Simulation summary

Compound; Space group; Case; Method; Volume [Å³ per atom]; observed
SiSe₂ (silicon diselenide); P3₁21, #152; -; DFT (PBE); 26.5; SiSe2 (Ibam): volume 28.25 Å³/atom (diffraction)
WTiSi₂; Pm, #6; -0.8% uniaxial strain along [100]; PET-MAD-S 1.6 (machine-learned potential); 14.3; -
β-tin telluride; -; -1% biaxial strain in the (001) plane; DFT (PBE); 32.8; unstrained SnTe (Fm-3m): volume 31.11 Å³/atom (diffraction)
Ti2NbCN2; Amm2; -; DFT (PBEsol); 9.9; -
BiRuFe₂O₆; R3, #146; -; SevenNet-l3i5 (machine-learned potential); 12.3; -
Mg₂Pb (magnesium plumbide); Fm3̄m, #225; -; DFT (PBE); 27.9; volume 26.38 Å³/atom (293 K, diffraction)
MoWO₅; I4mm, #107; -; DFT-LDA; 17.3; -
WMoO6; Pmma; -; PET-OMat-S (machine-learned potential); 14.3; -
Pb2ZrTiO6; P4/mmm; at 2.5 GPa; r²SCAN+rVV10; 13.0; -
BiSbTe₃; R3̄m, #166; +1.5% uniaxial strain along [1-100]; PBE+D3(BJ); 32.7; -
SrFe₂Al₉; P6/mmm, #191; -; DFT (PBE); 17.8; -
PtAg₃; Pm3̄m, #221; +1.5% biaxial strain in the (001) plane; DFT (r2SCAN); 16.8; -
RuIr2NbO8; Cmmm; -; MACE-MPA-0 (machine-learned potential); 11.4; -
PtNi₃Ge₂Si₂; Pm, #6; +0.75% biaxial strain in the (001) plane; SevenNet-l3i5 (machine-learned potential); 13.8; -
PtAs₂ (platinum diarsenide); P3̄m1, #164; -; PBE+D3(BJ); 18.1; PtAs2 (Pa-3): volume 17.70 Å³/atom (diffraction)
NaScHf₂O₆; Amm2, #38; -; DFT (r2SCAN); 13.5; -
InGaAlP₃; Cm, #8; -3% uniaxial strain along [010]; DFT (PBE); 22.2; -
Ba₂SnTiO₆; Fm3̄m, #225; -; DFT (r2SCAN); 13.5; -
Sr₂HfSnN₄; C2/m, #12; -; SevenNet-l3i5 (machine-learned potential); 14.6; -
ScSi₂TaO₈; I4̄, #82; -; DFT (PBE); 9.6; -
MgGe2TeO6; Fm-3m; -; LAK; 12.1; -
ordered Hf₀.₂₅Zr₀.₃₇₅Ti₀.₃₇₅Si; Pmm2, #25; -; PET-MAD-S 1.6 (machine-learned potential); 16.9; -
zincblende titanium carbide; F4̄3m, #216; -; PET-OMat-S (machine-learned potential); 13.3; TiC (Fm-3m): volume 10.13 Å³/atom (diffraction)
Cu₃Mg; P3̄m1, #164; at 2 GPa; MACE-MPA-0 (machine-learned potential); 13.6; -
PdSi; P213; -; PET-MAD-S 1.6 (machine-learned potential); 14.2; PdSi (Pnma): volume 14.51 Å³/atom (diffraction)
ordered Mg₀.₂Zn₀.₈O; Cm, #8; -1% biaxial strain in the (100) plane; SevenNet-l3i5 (machine-learned potential); 12.2; -
MnTaPSb; P3m1, #156; at 2 GPa; DFT (PBEsol); 16.1; -
rhombohedral LaGaO3; R-3c; started as R-3c; DFT (PBE); 12.2; volume 11.91 Å³/atom (diffraction)
HgAs₂O₆; P3̄1m, #162; -; DFT (PBE); 12.1; volume 11.28 Å³/atom (293 K, diffraction)
PbZn₂PBi; P4mm, #99; -; DFT (PBEsol); 25.0; -
ZrRu₂Nb₂N₅; Imm2, #44; -; MACE-MPA-0 (machine-learned potential); 10.9; -
CdMnSe₂; R3m, #160; -; DFT (PBE); 27.6; -